DFT results

titanium molybdenum selenide TiMoSe₄ in No. 187 by r2SCAN+rVV10 → atomic volume 21.4 Å3/atom
indium gallium aluminum phosphide In₂Ga₅AlP₈ in No. 156 by PET-MAD-S 1.6 (machine-learned potential) → atomic volume 21.6 Å3/atom
tungsten zinc oxide W₂ZnO₄ in No. 227, (111) in-plane biaxial strain of -0.75% by DFT-r2SCAN → atomic volume 11.0 Å3/atom
SnPt₂S₂Se₄ in No. 5 by r2SCAN+rVV10 → atomic volume 23.1 Å3/atom
BeZn₂STeSe in No. 5 by DFT-PBEsol → atomic volume 21.1 Å3/atom
scandium gallium aluminum nitride Sc₃GaAlN₅ in No. 107 by DFT-r2SCAN → atomic volume 10.5 Å3/atom
LiNbO3-type zinc metatitanate in No. 161 by optB88-vdW → atomic volume 10.5 Å3/atom
AuGePSe in No. 160 by DFT-HSE06 → atomic volume 22.8 Å3/atom
Co2HfSi2 in I4/mmm by AM05 → atomic volume 12.9 Å3/atom
Ra₄Sr₂Se₃S₃ in No. 5 by DFT-PBEsol → atomic volume 33.8 Å3/atom
wurtzite aluminum arsenide in No. 186, +1.2% [0001] uniaxial strain by DFT-r2SCAN → atomic volume 23.0 Å3/atom [experimental value: unstrained AlAs (F-43m): volume 22.67 Å³/atom (diffraction)]
InAl4As2Sb3 in Cm, +2% uniaxial strain along [010] by DFT-PBEsol → atomic volume 27.6 Å3/atom
AuAlF6 in R-3 by r2SCAN+D3(BJ)-ATM → atomic volume 11.9 Å3/atom
Ti-Ru-Ir compound Ti₃Ru₂Ir in No. 123 by DFT-PBEsol → atomic volume 14.3 Å3/atom
Al₂B₄As₅P in No. 8 by PET-OMat-S (machine-learned potential) → atomic volume 16.5 Å3/atom
CaMnBr₄Cl₂ in No. 5 by rVV10 → atomic volume 28.2 Å3/atom